{"compound": "Co₆TaHf₂Sc₃", "space_group": "Cmmm, orthorhombic", "system": "lattice parameters set to Sc₃Hf₂TaIr₆ values", "method": "DFT (r2SCAN)", "bulk elastic modulus [GPa]": 91}
{"compound": "SnZn₄Te₄Se", "space_group": "Cm, monoclinic", "method": "hybrid DFT (HSE06)", "average of the 4 shortest interatomic distances from the Zn site [Å]": 2.638}
{"compound": "Ti₅Zr₂C₃N₄", "space_group": "R3m, rhombohedral", "method": "GFN1-xTB (tight binding)", "remark": "doubtful: the cell isn't fully relaxed", "atomic volume [Å3/atom]": 9.9}
{"compound": "CS₂ (carbon disulfide)", "space_group": "Cmce, orthorhombic", "method": "PET-OMat-S+D3(BJ) (machine-learned potential)", "atomic volume [Å3/atom]": 25.6}
{"compound": "Ni₄Y₂MgGe₃", "space_group": "P4̄m2, tetragonal", "method": "PET-OMat-S (machine-learned potential)", "remark": "without LO-TO splitting", "highest Γ-point phonon frequency [cm^-1]": 316}
{"compound": "TaSbRh₆", "space_group": "P4/mmm, tetragonal", "system": "uniaxial [110] strain of -1.2%", "method": "hybrid DFT (HSE06)", "near-Fermi-level density of states (DOS, window half-width ≈ 0.2 eV) [states/eV per atom]": 0.399, "energy relative to the unstrained structure [meV/atom]": 2.609, "uniaxial stress σ (positive in tension) [GPa]": -4.938}
{"compound": "CuNi₆Ru", "space_group": "P4/mmm, tetragonal", "method": "HSE12", "remark": "doubtful: it relaxed to a cell whose proportions differ from the given one's by over 8%", "near-Fermi-level density of states (DOS, window half-width ≈ 0.2 eV) [states/eV per atom]": 0.299, "spin polarization around the Fermi energy [%]": -44.64, "largest local spin magnetic moment μ_spin [μB]": 2.117}
{"compound": "InNi₂Ti", "space_group": "P4/mmm, tetragonal", "method": "hybrid DFT (HSE06)", "remark": "without LO-TO splitting", "highest Γ-point phonon frequency [cm^-1]": 286}
{"compound": "W₅Ti₄", "space_group": "P3̄m1, trigonal", "system": "biaxially strained by +2% in the (101̄0) plane, cell otherwise fixed", "method": "hybrid DFT (HSE06)", "near-Fermi-level density of states (DOS, window half-width ≈ 0.2 eV) [states/eV per atom]": 0.919, "energy relative to the unstrained structure [meV/atom]": 17.15, "mean in-plane normal stress in the tension-positive convention [GPa]": 8.218}
{"compound": "alpha′-Ag3In", "space_group": "Pm-3m", "system": "+2.4% uniaxial strain along [111]", "method": "DFT (LDA)", "atomic volume [Å3/atom]": 17.4, "observed": "unstrained Ag3In (Pm-3m): volume 17.79 Å³/atom (diffraction)"}
{"compound": "SnPbSe₂", "space_group": "Amm2, orthorhombic", "system": "uniaxial [010] strain of -1%", "method": "r2SCAN+rVV10", "a [Å]": 4.349, "unit cell dimension b [Å]": 4.228, "c-axis lattice parameter [Å]": 11.91, "mass per unit volume [g/cc]": 7.337, "⟨dNN⟩ [Å]": 2.769, "smallest first-neighbour distance of lead [Å]": 2.873}
{"compound": "ZrGeO₄ (zirconium germanate)", "space_group": "I4̄m2, tetragonal", "method": "SevenNet-l3i5+D3(BJ) (machine-learned potential)", "single-crystal elastic constant C44 [GPa]": 35.31, "ν (Hill average)": 0.369, "speed of sound (longitudinal, polycrystalline) [km/s]": 6.881, "transverse wave speed cT in a polycrystalline solid [km/s]": 3.132, "ΘD (elastic) [K]": 449.2}